Computed values

Eu2ZnSb2 (Pmmn); r2SCAN; shear elastic modulus: 25.2 GPa; Young's modulus (Y): 62 GPa [lab value: Eu2ZnSb2 (hexagonal, Zn site half occupied, P63/mmc): shear modulus = 23.1 GPa (ceramic, ultrasonic sound velocities), Young's modulus = 56.6 GPa (ceramic, ultrasonic sound velocities)]
CdPO3 (R-3); r2SCAN+rVV10; shear elastic modulus: 20 GPa; Young's modulus (Y): 52 GPa
LuMgAu (P-62m); r2SCAN; shear elastic modulus: 25 GPa; Young's modulus (Y): 68 GPa
wolframite-type magnesium wolframate (P2/c), NSP calculation; r2SCAN; shear elastic modulus: 67 GPa; Young's modulus (Y): 175 GPa
silver sesquioxide (Fdd2); PBE; shear elastic modulus: 33 GPa; Young's modulus (Y): 87 GPa
ScAlSe3 (C2/m); r2SCAN; shear elastic modulus: 29 GPa; Young's modulus (Y): 76 GPa
U2VN4 (I4/mmm), no spin; r2SCAN; shear elastic modulus: 125 GPa; Young's modulus (Y): 321 GPa
CoCrAsO6 (P42nm); PBE; shear elastic modulus: 118 GPa; Young's modulus (Y): 302 GPa
URu2Si2 (I4/mmm); r2SCAN; shear elastic modulus: 92.4 GPa; Young's modulus (Y): 234 GPa
W2Ni3Si Laves phase; r2SCAN; shear elastic modulus: 160.2 GPa; Young's modulus (Y): 405 GPa
FePaO4 (I41/amd); r2SCAN+U; shear elastic modulus: 55 GPa; Young's modulus (Y): 152 GPa
TiTaO4 (Cmmm), NSP calculation; PBE; shear elastic modulus: 96 GPa; Young's modulus (Y): 250 GPa
LaPdZn4Si2 (P4/mmm); r2SCAN; shear elastic modulus: 40 GPa; Young's modulus (Y): 106 GPa
NaGa2H7 (C2); r2SCAN; shear elastic modulus: 4.4 GPa; Young's modulus (Y): 10 GPa
TbPdZn (P-62m); PBE; shear elastic modulus: 27.5 GPa; Young's modulus (Y): 75 GPa
Ti3Cr3Si2B (P-62m); r2SCAN; shear elastic modulus: 138 GPa; Young's modulus (Y): 327 GPa
La3Tl (Pm-3m); r2SCAN; shear elastic modulus: 22 GPa; Young's modulus (Y): 55 GPa
cubic yttrium hydride oxide (F-43m); r2SCAN; shear elastic modulus: 80 GPa; Young's modulus (Y): 200 GPa
TiNbGaC (R-3m); r2SCAN; shear elastic modulus: 90.2 GPa; Young's modulus (Y): 229 GPa
alpha-Ta2C (P-3m1); r2SCAN; shear elastic modulus: 149 GPa; Young's modulus (Y): 377 GPa
ordered Hg0.75Zn0.25Te (I-42m); r2SCAN+rVV10; shear elastic modulus: 16 GPa; Young's modulus (Y): 42 GPa
Li2BaO(O2) (P4/mmm); r2SCAN; shear elastic modulus: 42 GPa; Young's modulus (Y): 105 GPa
LaAuSn (P-62m), no spin; r2SCAN; shear elastic modulus: 26 GPa; Young's modulus (Y): 70 GPa
κ-Co3AlC (Pm-3m), no spin; r2SCAN; shear elastic modulus: 125 GPa; Young's modulus (Y): 322 GPa